{"formula": "AuHg2InS4", "sg": "Pmn21", "xc": "r2SCANh+SOC", "calculated energy gap [eV]": 1.61}
{"formula": "Ta3TiRh4Cu16 intermetallic", "sg": "P-43m, cubic", "case": "at 2 GPa", "xc": "BEEF-vdW", "calculated energy gap [eV]": 0.00}
{"formula": "BaVMnP2 (barium vanadium manganese phosphide)", "sg": "F222, orthorhombic", "xc": "PBEsol", "remark": "not the ground state", "calculated energy gap [eV]": 0.00}
{"formula": "palmierite-type barium orthovanadate", "experimental value": "band gap 3.57 eV (powder, UV-vis diffuse reflectance)", "xc": "DD-RSH-CAM", "calculated energy gap [eV]": 7.09}
{"formula": "CoNi2Al intermetallic", "sg": "P4/mmm, tetragonal", "xc": "HSE06", "calculated energy gap [eV]": 0.00}
{"formula": "CuAgPO3", "sg": "Pc, monoclinic", "xc": "HSE06", "calculated energy gap [eV]": 2.32}
{"formula": "CrAl2S4 (chromium aluminum sulfide)", "sg": "P-1, triclinic", "xc": "PBEsol+DMFT", "calculated energy gap [eV]": 0.41}
{"formula": "K2TaNbO6 (potassium tantalum niobium oxide)", "sg": "Cm, monoclinic", "case": "under uniaxial strain of +1% in the [001] direction", "experimental value": "unstrained KTa0.5Nb0.5O3 (alloy): band gap 3.6 eV", "xc": "HSE06", "calculated energy gap [eV]": 3.44}
{"formula": "Rh5Ni intermetallic", "sg": "P4/mmm, tetragonal", "xc": "PBEsol", "calculated energy gap [eV]": 0.00}
{"formula": "NbOI3 (niobium oxide triiodide)", "sg": "C2, monoclinic", "xc": "rev-vdW-DF2", "calculated energy gap [eV]": 0.67}
{"formula": "Zr6IrSb2 (zirconium iridium antimonide)", "sg": "P-62m, hexagonal", "case": "+1.2% biaxial strain parallel to (0001)", "xc": "MS-PBEl", "calculated energy gap [eV]": 0.00}
{"formula": "orthorhombic tridymite (SiO2)", "sg": "C2221", "case": "+1.6% biaxial strain in the (010) plane", "experimental value": "unstrained SiO2 (hexagonal, P3121): band gap 8.9 eV (direct)", "xc": "HSE06", "calculated energy gap [eV]": 7.31}